Q: What does r2SCAN meta-GGA give for sodium sulfide (C2/c, monoclinic)?
A: The density is 1.89 g/cm³ and the cohesive energy is 2.88 eV/atom.
Experimentally, Na2S (Fm-3m) has a density of 1.856 g/cm³ (293 K). Experimentally, Na2S (antifluorite, Fm-3m) has a cohesive energy of 207.4 kcal/mol.

Q: What does r2SCAN meta-GGA give for Cu3O4 (Imma, orthorhombic)?
A: The volume is 9.9 Å³/atom.

Q: What does HSE06 hybrid DFT give for mercurous tungstate (P2/c, monoclinic)?
A: The calculated least direct gap is 3.48 eV.

Q: What does r2SCAN meta-GGA give for Nb2OsAl3 (P6_3/mmc, hexagonal)?
A: The magnetic moment is 0.00 μB/atom.

Q: What does r2SCAN+rVV10 with independent particles and HSE06's gap give for Cs2CdI4 (C2221) (gap: HSE06, wavelength: 589, thickness: 500)?
A: The electronic permittivity by independent particles is 3.45.

Q: What does r2SCAN+rVV10 give for CsGaSnTe4 (P4/nbm, tetragonal)?
A: The magnetic moment is 0.00 μB/atom.

Task: estimate the r2SCAN meta-GGA result for Li4CdSn2S7 (Cc).
Answer: volume 22.6 Å³/atom

Q: What does G0W0 from HSE06 give for CaAs (P-62m, hexagonal) (start: HSE06)?
A: The least direct gap by G0W0 from HSE06 is 1.94 eV and the excess of the least direct gap over the band gap by G0W0 from HSE06 is 1.14 eV.

Task: estimate the r2SCAN+U result for Sr2CoO4 (P2_1, monoclinic).
Answer: formation energy -2.22 eV/atom

Task: estimate the TASK result for RbNaBe2F6 (C2/m, monoclinic).
Answer: calculated band gap 10.77 eV

Task: estimate the r2SCAN meta-GGA result for cubic fluoroperovskite RbBeF3.
Answer: calculated band gap 8.41 eV

Q: What does r2SCAN+U give for MnAlSiO5 (Pnnm)?
A: The magnetic moment is 0.00 μB/atom.

Task: estimate the HSE06 hybrid DFT result for tetragonal SrTiO3 (I4/mcm).
Answer: formation energy -3.27 eV/atom
Experiment gives SrTiO3 (Pm-3m) a formation enthalpy of -1671 kJ/mol (298 K, Kubaschewski's thermochemical tables).

Task: estimate the r2SCAN meta-GGA result for BaPd2P2 (P4/mmm, tetragonal).
Answer: density 6.53 g/cm³, energy above competing phases -10 meV/atom, cohesive energy 4.31 eV/atom and states at Fermi level 0.20 per eV per atom

Q: What does r2SCAN+U give for LaCu3Cr4O12 (Im-3, cubic)?
A: The calculated least direct gap is 0.79 eV.

Task: estimate the r2SCAN+rVV10 result for cesium hexachlorouranate(IV) (P-3m1, trigonal).
Answer: shear modulus 9 GPa and Young's modulus 24 GPa

Q: What does r2SCAN meta-GGA give for KAl(BO3)F (P321)?
A: The bulk modulus is 38 GPa.

Q: What does r2SCAN meta-GGA give for Rb2MnTe2 (Ibam)?
A: The magnetic moment is 0.00 μB/atom.

Q: What does r2SCAN meta-GGA give for Ti2WSi6 (C222, orthorhombic)?
A: The formation energy is -0.47 eV/atom.

Task: estimate the PBEsol, Reuss's bound at 300 K result for K3W4O12 (P4/mmm, tetragonal).
Answer: Reuss bulk modulus at 300 K by PBEsol 217 GPa

Task: estimate the r2SCAN+rVV10 result for LiCuO2 (Fd-3m, cubic).
Answer: largest atomic moment 1.02 μB, magnetisation 0.69 T and lead of parallel spins over the best other order 18.8 meV per magnetic atom

Q: What does r2SCAN meta-GGA give for GdRuB4 (Cmmm, orthorhombic)?
A: The bulk modulus is 226 GPa.

Task: estimate the r2SCAN+rVV10 result for Na2BiSb (P2_12_12_1, orthorhombic).
Answer: formation energy -0.39 eV/atom

Q: What does r2SCAN meta-GGA give for Li5Ga2 (C2/m, monoclinic)?
A: The formation energy is -0.25 eV/atom.

Task: estimate the HSE06 hybrid DFT result for CaSc2F8 (C222, orthorhombic).
Answer: formation energy -4.08 eV/atom

Q: What does r2SCAN meta-GGA give for NaMg2InS4 (I-42m, tetragonal)?
A: The calculated band gap is 3.22 eV.

Q: What does r2SCAN meta-GGA give for Sc3O3(AsO4) (R3m, rhombohedral)?
A: The density is 3.57 g/cm³, the energy above competing phases is 61 meV/atom and the cohesive energy is 6.21 eV/atom.

Task: estimate the r2SCAN meta-GGA result for Cu3VTeS3 (R3m, rhombohedral).
Answer: formation energy -0.62 eV/atom

Q: What does r2SCAN+U give for Ni2(PO4)F (P-1, triclinic)?
A: The spin polarisation of a current along its best direction is 0.0 %, the largest altermagnetic splitting is 0.00 eV and the mean altermagnetic splitting is 0.000 eV.

Task: estimate the r2SCAN+rVV10 result for LiAgBaF6 (I-4).
Answer: density 4.59 g/cm³, energy above competing phases 105 meV/atom and cohesive energy 3.97 eV/atom

Task: estimate the r2SCAN meta-GGA result for Pt2RhGe (Fmmm).
Answer: bulk modulus 225 GPa

Task: estimate the AFQMC on cohesion (with the RPA's size correction) result for aluminum antimonide.
Answer: cohesive energy by AFQMC 3.48 eV per atom and share of the cohesive energy that comes from correlation 46 %
Experiment gives it a cohesive energy of 3.6 eV per atom.